Q: What does r²SCAN+D3(BJ) give for Na3Cl2Br (C2/m)?
A: The computed band gap Eg is 5.37 eV.

Task: estimate the DFT-LDA result for a Hf3Zr2(001) slab (C2/m) (7.2 Å slab).
Answer: computed band gap Eg 0.00 eV

Task: estimate the PBE0@PBE result for a Mg3SSeTe(11-20) slab (P3m1) (4.3 Å slab).
Answer: computed band gap Eg 4.49 eV

Q: What does HSE06 hybrid DFT give for a Mg4Se3Te(010) slab (Cm) (10.7 Å slab)?
A: The computed band gap Eg is 3.35 eV.

Q: What does HSE06@PBE give for a GaAlN2(11-20) slab (P3m1) (7.9 Å slab)?
A: The computed band gap Eg is 3.27 eV.

Task: estimate the HSE06@PBE result for an Al2GaPAs2(100) slab (Imm2) (7.9 Å slab).
Answer: computed band gap Eg 1.81 eV

Q: What does mBJ give for K3BiS4 (Cmc2_1)?
A: The computed band gap Eg is 1.95 eV.

Task: estimate the DFT (PBE) result for HfGeN2O (Cc).
Answer: computed band gap Eg 3.34 eV

Task: estimate the HSE06@PBE result for a film, in (0001) orientation, of Ge3N4 (about 8 Å thick, with antimony in place of the outermost nitrogen).
Answer: computed band gap Eg 1.36 eV

Q: What does PBE+D3 give for the (100) surface of orthorhombic ZnGeN2 (Pna21) (8.3 Å film)?
A: The computed band gap Eg is 1.17 eV.
As measured, bulk ZnGeN2 (Pna21) has a band gap of 3.4 eV (direct).

Task: estimate the DFT (PBE) result for Ti4HgPbC2 (P-6m2).
Answer: computed band gap Eg 0.00 eV

Task: estimate the HSE06@PBE result for GeSiO3 (R-3).
Answer: computed band gap Eg 3.77 eV

Q: What does vdW-DF-cx give for Pt4O4Se3S (P3m1) (remark: doubtful: the gap is so narrow that the bands may be crossed or inverted)?
A: The computed band gap Eg is 0.04 eV.

Q: What does HSE06@PBE give for SnGeO4 (P2)?
A: The computed band gap Eg is 3.81 eV.

Q: What does DFT (PBEsol) give for a chalcopyrite CdSnP2(110) slab (I-42d) (4.2 Å slab)?
A: The computed band gap Eg is 1.32 eV.
As measured, bulk CdSnP2 (chalcopyrite, I-42d) has a band gap of 1.17 eV (direct, lowest interband transition A).

Task: estimate the HSE06 hybrid DFT result for Zn5S4Te (I-4m2).
Answer: computed band gap Eg 2.08 eV

Task: estimate the HSEsol result for a two-dimensional (2D) nanosheet of 4H-SnS2 (1-layer).
Answer: computed band gap Eg 2.35 eV
Measurements on bulk SnS2 (4-layer polytype, P63mc) find a band gap of 2.22 eV (optical absorption).

Q: What does HSE06@PBE give for CuPt-ordered AlGaAs2 (R3m)?
A: The computed band gap Eg is 1.34 eV.

Task: estimate the HSE06@PBE result for Sr3CaHg2Sn2 (P-4m2).
Answer: computed band gap Eg 0.40 eV

Q: What does HSE06@PBE give for the (010) surface of BeHgZnTe3 (Cm) (4.3 Å film)?
A: The computed band gap Eg is 2.70 eV.

Q: What does HSE06 hybrid DFT give for wurtzite InN (P63mc)?
A: The computed band gap Eg is 0.60 eV.
Experimentally, it has a band gap of 0.7 eV (wurtzite, 298 K, approximate).

Q: What does vdW-DF-C09 give for a sheet of WMoSe2Te2 (Cm) (1 layer)?
A: The computed band gap Eg is 1.31 eV.

Q: What does DFT (PBEsol) give for CdZnTe2 (P3m1)?
A: The computed band gap Eg is 0.72 eV.

Task: estimate the DFT (PBEsol) result for a two-dimensional (2D) nanosheet of Hf2Se3S (Cm) (1-layer).
Answer: computed band gap Eg 0.39 eV
In the lab, bulk Hf2Se3S (alloy, P-3m1) shows a band gap of 1.35 eV (300 K, optical absorption edge).